Computed values

## Bi2Ge2O7 in Fd-3m, +1.2% uniaxial strain along [001]
DD-r2SCANH results
theoretical energy gap: 4.21 eV

## BaGe2Te3 in P-3m1, no. 164
LDA results
remark: doubtful: it includes the strain energy of another functional's geometry
E_f: -0.54 eV/atom

## Pb3Sn2Se2Te3 in R-3m, no. 166
vdW-DF2 results
remark: doubtful: it includes the strain energy of another functional's geometry
E_f: -0.40 eV/atom

## C7H7NO2S4 in P21/c, at 3 GPa
r2SCAN+D3(BJ) results
effective mass of electrons: 3.33 m_e

## Cu3AgCo3 in I4mm, no. 107
PET-OMat-S (machine-learned potential) results
modulus of rigidity (Hill average): 53.89 GPa
modulus of elasticity (Hill average): 144.2 GPa
elastic stiffness c11: 246.2 GPa
elastic stiffness c12: 77.91 GPa
elastic stiffness c13: 128.8 GPa
elastic stiffness c33: 172.8 GPa

## Ag3InGa2Se6 in I-4
HSE06 results
lattice parameter a: 6.071 angstrom
cell length c: 34.07 angstrom
mass per unit volume: 5.563 g/cm3
mean nearest-neighbor separation: 2.501 angstrom

## Cu3NiCo4 in R-3m, no. 166
PBEsol results
lattice parameter a: 4.951 angstrom
cell length c: 12.13 angstrom
mass per unit volume: 9.383 g/cm3
mean nearest-neighbor separation: 2.475 angstrom
shortest Co–neighbor distance in the first coordination shell: 2.475 angstrom
maximum first-shell Co–neighbour separation r_max: 2.476 angstrom

## SrBa3O4 in Cmmm, no. 65
HSE06+BSE results
refractive index n at 589 nm with electron-hole interaction: 2.087

## Sc2CO in R-3m, no. 166
r2SCAN results
mass per unit volume: 3.590 g/cm3
mean nearest-neighbor separation: 2.176 angstrom
lattice parameter a: 3.363 angstrom
cell length c: 33.41 angstrom
first-shell ⟨d⟩ at the Sc site: 2.250 angstrom

## CI3F in Pnma, no. 62, at 1.5 GPa
r2SCAN0 results
theoretical energy gap: 3.56 eV

## AlCu2Pd in P4/mmm, no. 123
MACE-MPA-0 (machine-learned potential) results
lowest ω_opt(Γ) (< 0 if imaginary): 122.1 cm^-1

## Pb3ZrTiRuO9 in Amm2, +2.4% biaxial strain in the (100) plane, other dimensions held
HSE06 results
theoretical energy gap: 0.00 eV

## GaCuOS in P21/c, no. 14
HLE16 results
remark: doubtful
hole effective mass (harmonic mean over directions): 2.270 m_e

## Pt3Co3MoTi in P-4m2, no. 115, on the lattice of TiMoCo3Al3
PBEsol results
magnetic moment: 0.31 Bohr magnetons per atom

## BiSeI in P21/m, no. 11, -1% biaxial strain in the (100) plane
LDA results
effective mass of electrons: 0.22 m_e

## CsScH2P2O8 in P21/c, +4.5% uniaxial strain along [100]
r2SCAN+D3(BJ) results
effective mass of electrons: 4.19 m_e

## delta-WN in P-6m2, no. 187, +2.25% shear strain between [0001] and [1-100]
r2SCAN results
theoretical energy gap: 0.00 eV

## monoclinic BiBaO3 in C2/m, no. 12, at 6 GPa
r2SCAN results
volume: 15.8 Å3/atom
expt.: BiBaO3 (C2/m) at ambient pressure: volume 16.51 Å³/atom (diffraction)

## B6As5Sb in Cm, no. 8, on the lattice of B6P5Sb
mTASK results
remark: doubtful
effective mass of electrons: 0.26 m_e

## Fe7Ni in Pmmm, +2% biaxial strain in the (100) plane
PBEsol results
remark: doubtful
ΔE vs. the undeformed cell: 4.926 meV atom⁻¹

## Ca2SeF2 in P-3m1, no. 164
r2SCAN results
remark: without LO-TO splitting
highest phonon wavenumber at q = 0 (without LO–TO splitting): 318 cm^-1

## TiNb2AlC2 in P63/mmc, on the lattice of TiMo2AlC2
MACE-MPA-0 (machine-learned potential) results
bulk modulus: 317 GPa

## Pb3SeTe2 in P-3m1
r2SCAN results
volume: 33.0 Å3/atom

## C7H6N2O8 in C2, no. 5
HSE06+D3(BJ) results
theoretical minimum direct band gap: 3.518 eV